Nb3Ir (Pm-3n) by r²SCAN0 => Debye temperature 428 K [measured: Debye temperature = 377 K (calorimetric, specific heat)]
C15 Bi2Rb by r²SCANh => Debye temperature 109 K [measured: Debye temperature = 127 K (single crystal, calorimetric, low-temperature specific heat)]
A15 niobium-germanium by HSE06+D3 => Debye temperature 386 K [measured: Debye temperature = 302 K (calorimetric, crystalline, low-temperature limit)]
half-Heusler NiMnSb (F-43m) by B3LYP => Debye temperature 311 K [measured: Debye temperature = 312 K (bulk value, inelastic neutron scattering)]